Simulation summary

As measured, unstrained Pd2Si (P-62m) has a volume of 13.94 Å³/atom (diffraction). r²SCAN predicts that hexagonal palladium silicide ((11-20) plane strained biaxially by -2%) has a mean atomic volume of 14.0 Å³/atom.
BEEF-vdW predicts that Rh2Pd3 in #166 (at a pressure of 4 GPa) has a mean atomic volume of 14.8 Å³/atom.
In the lab, unstrained LiH3O2 (C2/m) shows a volume of 7.59 Å³/atom (diffraction). PET-OMat-S+D3(BJ) (machine-learned potential) predicts that LiH3O2 in C2/m (+0.75% biaxial strain in the (001) plane) has a mean atomic volume of 7.4 Å³/atom.
r²SCAN gives Ti2PtAl3 in #194 a mean atomic volume of 15.7 Å³/atom.
Experiment gives ScAuSn (F-43m) a volume of 22.04 Å³/atom (diffraction). PET-MAD-S 1.6 (machine-learned potential) predicts that ScAuSn in #194 has a mean atomic volume of 20.7 Å³/atom.
Experiment gives C2H2BClF3N (P-1) at ambient pressure a volume of 12.98 Å³/atom (173 K, diffraction). r²SCAN+D3(BJ)-ATM predicts that C2H2BClF3N in #2 (at a pressure of 0.5 GPa) has a mean atomic volume of 11.8 Å³/atom.
As measured, CoB (Pnma) has a volume of 7.86 Å³/atom (diffraction). r²SCAN predicts that CoB in P63/mmc has a mean atomic volume of 8.0 Å³/atom.
PBEsol predicts that W3Ti2Si2C7 in #160 (uniaxial strain ε = -2% along [0001]) has a mean atomic volume of 12.0 Å³/atom.
rev-vdW-DF2 gives VPt2S6 in #164 a mean atomic volume of 18.2 Å³/atom.
PET-MAD-S 1.6 (machine-learned potential) predicts that CaPb2Te3 in #12 has a mean atomic volume of 34.2 Å³/atom.
LDA predicts that Ag4Sn in #166 has a mean atomic volume of 17.7 Å³/atom.
Stillinger-Weber (force field) gives CdZn3S3Te in R3m a mean atomic volume of 23.2 Å³/atom.
HSE06 gives Cs2SI2Br4 in #139 a mean atomic volume of 38.7 Å³/atom.
WC predicts that AlBN2 in P3m1 has a mean atomic volume of 8.2 Å³/atom.
When C4H5BrClN3 (P-1) at ambient pressure is measured, the volume is 11.97 Å³/atom (158 K, diffraction). rVV10 gives C4H5BrClN3 in P-1 (at 1 GPa) a mean atomic volume of 11.2 Å³/atom.
PBEsol gives MgCdS2 in #115 a mean atomic volume of 23.6 Å³/atom.
r²SCAN predicts that TaNbCo3Al3 in #99 ((001) plane strained biaxially by +2%) has a mean atomic volume of 13.9 Å³/atom.
r²SCAN predicts that Cs2SnBr4I2 in #139 has a mean atomic volume of 40.1 Å³/atom.
LDA gives Ti3Fe2Pt in #123 a mean atomic volume of 13.0 Å³/atom.
SevenNet-l3i5 (machine-learned potential) predicts that TiMo5Ir2 in #115 has a mean atomic volume of 15.7 Å³/atom.
rev-vdW-DF2 predicts that Hf3SnS5Se3 in #156 has a mean atomic volume of 23.5 Å³/atom.
HSE06 predicts that Ag2SiSe3 in #14 has a mean atomic volume of 24.9 Å³/atom.
r²SCAN predicts that AuAsTe in C2/c has a mean atomic volume of 26.2 Å³/atom.
PBEsol gives MgZn6Te7 in #160 a mean atomic volume of 28.7 Å³/atom.